Simulation summary

Task: estimate the r²SCAN result for HfZr5BN5 (C2/m) (non-spin-polarized).
Answer: energy of formation -1.8 eV/atom

Task: estimate the HSE result for ZnAlON (Pmn21).
Answer: theoretical band gap 3.6 eV

Task: estimate the r²SCAN+U+rVV10 result for monoclinic NaNiO2.
Answer: largest atomic moment 0.99 μB, magnetisation 0.00 T and lead of parallel spins over the best other order -4 meV per magnetic atom
Measurements on NaNiO2 (C2/m) find an ordered moment of 1 μB (monoclinic Jahn-Teller distorted layered structure, powder, for Ni, neutron diffraction).

Task: estimate the G0W0 from r²SCAN result for PdSeO3 (C2/m).
Answer: theoretical excess of the least direct gap over the band gap by G0W0, before the exciton 0.00 eV

Task: estimate the r²SCAN result for Ba6Au3Sb (Amm2).
Answer: shear modulus 9 GPa and Young's modulus 24 GPa

Q: What does HSE give for SrSeO4 (P21/c)?
A: The theoretical band gap is 6.0 eV.

Task: estimate the r²SCAN+rVV10 result for Zn2SnO4 (R-3).
Answer: density 5.82 g/cm³, energy above competing phases 133 meV/atom and cohesive energy 4.26 eV/atom
In the lab, Zn2SnO4 (spinel, Fd-3m) shows a density of 6.393 g/cm³ (X-ray density).

Task: estimate the r²SCAN result for L12 CoPt3.
Answer: volume 14 Å³/atom
Experiment gives it a volume of 14.06 Å³/atom (diffraction).

Task: estimate the r²SCAN+rVV10 result for GaGe2Sb (I-42d).
Answer: density 5.44 g/cm³, energy above competing phases 111 meV/atom and cohesive energy 3.48 eV/atom

Task: estimate the HSE06+D3 result for wurtzite CdTe (P63mc).
Answer: net moment 0.0 μB/atom

Task: estimate the r²SCAN+rVV10 result for the (110) face of Ga2TeS2 (Cc).
Answer: surface energy 0.4 J/m2

Q: What does r²SCAN+rVV10 give for Cu2HgSnTe3Se (Cm)?
A: The volume is 28 Å³/atom.

Q: What does r²SCAN give for the (0001) surface of Rh5B4 (P63/mmc)?
A: The surface energy is 1.8 J/m2.

Task: estimate the r²SCAN+rVV10 result for In3SbTe2 (Immm).
Answer: elongation of the equilibrium shape 1.01, flatness of the equilibrium shape 1.031, mean surface energy of the equilibrium shape 0.46 J/m², formation energy of a 5 nm particle -0.205 eV per atom and sphericity of the equilibrium shape 0.89

Task: estimate the r²SCAN result for HfZrN (Pmn21).
Answer: bulk modulus 190 GPa

Task: estimate the GGA-PBEsol result for Ca4GaSn3 (Pmm2).
Answer: net moment 0.0 μB/atom

Q: What does r²SCAN give for the (310) surface of Hf2InGa2 (P4/mbm)?
A: The work function is 4.0 eV.

Q: What does r²SCAN+rVV10 give for Ca35TaN12Te18 (P1)?
A: The density is 4.15 g/cm³, the energy above competing phases is 64 meV/atom, the cohesive energy is 4.38 eV/atom and the states at Fermi level is 0.00 per eV per atom.

Task: estimate the r²SCAN result for the (010) face of Y5Te3 (Pnma).
Answer: work function 3.1 eV

Q: What does r²SCAN+rVV10 give for YB (R-3m)?
A: The bulk modulus is 84 GPa.

Q: What does r²SCAN+rVV10 give for RaInAlSe4 (P4/nbm)?
A: The net moment is 0.0 μB/atom.

Q: What does r²SCAN give for MgMnTiS4 (Imma)?
A: The shear modulus is 24 GPa and the Young's modulus is 66 GPa.

Q: What does r²SCAN give for Zn2SiO4 (Pbca)?
A: The density is 4.59 g/cm³, the energy above competing phases is 45 meV/atom and the cohesive energy is 4.93 eV/atom.
As measured, Zn2SiO4 (willemite, R-3) has a density of 4 g/cm³ (specific gravity of mineral).

Q: What does r²SCAN give for InCr4Se8 (F-43m)?
A: The density is 5.32 g/cm³, the energy above competing phases is 0 meV/atom, the cohesive energy is 3.59 eV/atom and the states at Fermi level is 0.61 per eV per atom.

Task: estimate the derived from a search for surface states (r²SCAN) result for ZnIn2SnP4 (I-42m) (remark: may differ on a face or cut of like energy).
Answer: share of the crystal's semilocal gap that the face keeps 81 %

Task: estimate the the study of doping limits (r²SCAN, against HSE06's band edges) result for ordered AlSb0.5P0.5 (I-42d).
Answer: n-type doping limit below the conduction-band bottom -0.57 eV and p-type doping limit above the valence-band top -0.31 eV

Q: What does r²SCAN+rVV10 give for Gd2Ni3Si (P63/mmc)?
A: The shear modulus is 63 GPa and the Young's modulus is 162 GPa.

Q: What does r²SCAN give for Ti2MoIr (Fm-3m)?
A: The theoretical band gap is 0.0 eV.

Task: estimate the r²SCAN result for Sc4NiTe (Pnma).
Answer: shear modulus 36 GPa and Young's modulus 92 GPa

Task: estimate the r²SCAN+rVV10 result for Ca8Ga2Al (C2/m).
Answer: density 2.38 g/cm³, energy above competing phases 6 meV/atom, cohesive energy 2.79 eV/atom and states at Fermi level 0.28 per eV per atom

Task: estimate the r²SCAN+rVV10 result for the (211) face of Pb3Ge (P-4m2).
Answer: surface energy 0.4 J/m2

Q: What does r²SCAN give for PrCuAl2 (R-3m)?
A: The energy of formation is -0.5 eV/atom.